[SevenNet-0 (machine-learned potential)] wolframite nickel(II) tungstate: volume = 11.2 Å³/atom [measured: volume = 10.65 Å³/atom (diffraction)]
[HSE06@PBE] LiAg3Cl4 (C2/m), (100) surface, 19.1 Å film: EA = 4.14 eV
[r2SCAN+rVV10] AsP2Sb (P1), sheet, 4L: calculated electronic band gap = 0.00 eV
[DFT (PBEsol)] Cl5IPb3, sheet (remark: doubtful: the cell and its end members may not have kept one structure): mixing enthalpy ΔH_mix with respect to PbI2 and PbCl2 in the same 2D structure = 2.224 meV/atom
[DFT-LDA] Fe2SSe (P4mm), sheet, 1 layer (remark: doubtful): work function Φ = 5.03 eV
[PBE+D3(BJ)] 2H-WSe2 (P63/mmc), In substituting for W, 1 in 8 (remark: doubtful: the moment doesn't fit the electron count, so bands are partly filled on this k-mesh): total magnetic moment per cell = 0.663 Bohr magnetons, highest spin moment of any atom = 0.071 Bohr magnetons
[DFT (r2SCAN)] (11-20) InN3ScY surface (P3m1), 5.0 Å thick film: γ_surf = 2.43 J/m^2
[DFT (PBEsol)] (010) Co4HfSi4Zr surface (C2/m), 3.7 Å thick film: density of states within about 0.2 eV of the Fermi energy = 0.912 states/eV per atom